DFT results

ordered Sc0.6In0.2Ga0.2N (space group Cm), (001) biaxial strain, ε = +2.4%
functional: PET-OMat-S (machine-learned potential)
atomic volume: 11.8 Å^3/atom

rutile MgF2 (space group P42/mnm), -2.4% biaxial strain in the (001) plane
functional: PBEsol
atomic volume: 10.6 Å^3/atom
experiment: unstrained MgF2 (P42/mnm): volume = 10.88 Å³/atom (diffraction)